Calculations on Rb2CaZn2S4 (space group C2/m) with DFT (LDA) yield a V/N of 23.3 Å^3/atom.
Calculations on ZnAg2Sm (space group R-3m, rhombohedral) with MACE-MPA-0 (machine-learned potential) (remark: doubtful: it relaxed to a cell whose proportions differ from the given one's by over 8%) yield a V/N of 21.6 Å^3/atom.
Calculations on SnCa2O4 (space group Pbam, orthorhombic) (under biaxial strain of +1.5% in the (001) plane) with DFT-PBEsol yield a V/N of 13.2 Å^3/atom. Measurements on unstrained SnCa2O4 (Pbam) find a volume of 13.02 Å³/atom (diffraction).
Calculations on ZnCd4Se3STe (space group C2, monoclinic) (C2 atomic arrangement with 50% mixed pairs) with Stillinger-Weber (force field) yield a V/N of 27.1 Å^3/atom.